Simulation summary

DD-RSH-CAM run on MgGeAs2O8 (C2/m), on the lattice of MgGeP2O8 finished: calculated smallest valence-to-conduction band gap at the same k-point = 6.562 eV
optB88-vdW run on orthorhombic PtSi2 (Pnnm, orthorhombic) finished: enthalpy of formation = -0.34 eV/atom
HISS run on hexagonal ScAgGa (P-6m2, hexagonal) finished: elastic stiffness constant C13 = 45.60 GPa, elastic stiffness constant C33 = 130.5 GPa, elastic stiffness constant C44 = 49.11 GPa, ν_VRH = 0.245, isotropic aggregate VP = 5.035 km s⁻¹, polycrystalline transverse sound velocity = 2.928 km s⁻¹
optB88-vdW run on orthorhombic Ru2PtAg (Pmmm, orthorhombic) finished: enthalpy of formation = 0.37 eV/atom
r²SCAN+rVV10 run on trigonal Ti6N2O (P-31m, trigonal) finished: enthalpy of formation = -1.70 eV/atom
r²SCAN run on Hf2GaAl3 (R-3m) (remark: without LO-TO splitting) finished: highest phonon wavenumber at q = 0 (without LO–TO splitting) = 485 cm-1
GGA-PBEsol run on monoclinic ordered Si0.1Ge0.9 (Cm, monoclinic) finished: polycrystalline shear modulus in the Voigt-Reuss-Hill approximation = 50.40 GPa, Hill-averaged Young's modulus = 122.0 GPa, ν_VRH = 0.210, hardness (Vickers, empirical estimate) = 7.610 GPa, isotropic aggregate VP = 5.227 km s⁻¹
GGA-PBEsol run on monoclinic Rh3Cu6In2Sn (C2/m, monoclinic) finished: isotropic aggregate VP = 5.040 km s⁻¹, polycrystalline transverse sound velocity = 2.608 km s⁻¹, θD from elastic constants = 360.8 K
PET-OMAD-S (machine-learned potential) run on cubic aluminum nitride (F-43m, cubic), +2.4% shear strain between [001] and [110] (remark: without LO-TO splitting) finished: highest phonon wavenumber at q = 0 (without LO–TO splitting) = 653 cm-1 [experiment: AlN (F-43m): highest zone-centre phonon 646 cm⁻¹ (film, infrared spectroscopic ellipsometry)]
WC run on tetragonal Cd2PtAg (P4/mmm, tetragonal), on the lattice of Mg2PtAg finished: density of states N(E) averaged over approximately EF ± 0.2 eV = 0.341 states/eV per atom
PET-OMat-S (machine-learned potential) run on tetragonal VCo2Zn (P4/mmm, tetragonal), +1.5% shear strain between [110] and [001] finished: strain-induced change in total energy = 0.740 meV atom⁻¹, τ = 1.328 GPa
HSE06 run on kesterite-type MgCu2SnSe4, +1.5% shear strain between [110] and [001] finished: calculated band gap = 0.95 eV
r²SCAN+SOC run on tetragonal Cd4PbS5 (I4/mmm, tetragonal) finished: atomic volume = 21.5 Å3/atom
BEEF-vdW run on monoclinic MgCd2ZnTe4 (Cm, monoclinic) finished: harmonic average of the effective mass of holes over crystal directions = 0.278 m0, polycrystalline shear modulus in the Voigt-Reuss-Hill approximation = 13.24 GPa, Hill-averaged Young's modulus = 35.16 GPa, highest Gamma-point phonon wavenumber of the calculated cell = 249.6 cm-1, ΔE_mix vs. Cm Cd3ZnTe4 and Cm Mg3ZnTe4 = 0.723 meV atom⁻¹, ν_VRH = 0.327
vdW-DF-cx run on Lu2Se3 (C2/m) finished: calculated band gap = 1.12 eV
PBEsol+SOC run on orthorhombic TiNbFe (Imma, orthorhombic) finished: calculated band gap = 0.00 eV
HSE06 run on Ag2ScGaSSe3 (P1) finished: atomic volume = 25.6 Å3/atom
PET-OMat-S (machine-learned potential) run on trigonal KIrS2 (P-3m1, trigonal) (remark: without LO-TO splitting) finished: highest phonon wavenumber at q = 0 (without LO–TO splitting) = 339 cm-1
HSE06 run on tetragonal PdNi2Al (P4/mmm, tetragonal) finished: atomic volume = 12.7 Å3/atom
r²SCAN run on rhombohedral BaCaSbBr (R-3m, rhombohedral) finished: atomic volume = 38.8 Å3/atom
r²SCAN run on rhombohedral InGa3Al3Sb7 (R3m, rhombohedral) finished: enthalpy of formation = -0.23 eV/atom
GGA-PBEsol run on Sc2RuPt (P4/mmm), +1% biaxial strain in the (100) plane finished: strain-induced change in total energy = 3.127 meV atom⁻¹, average in-plane stress (tensile positive) = 3.005 GPa
HISS run on orthorhombic ordered In0.75Ga0.25P (Pmm2, orthorhombic) finished: calculated band gap = 2.08 eV [experiment: In0.75Ga0.25P (P63mc): band gap 1.6 eV (nanostructure, 10 K, photoluminescence assigned to band-to-band emission)]
GGA-PBEsol run on monoclinic Sc2ZnSnN4 (Pm, monoclinic) finished: electron effective mass m* = 0.18 m0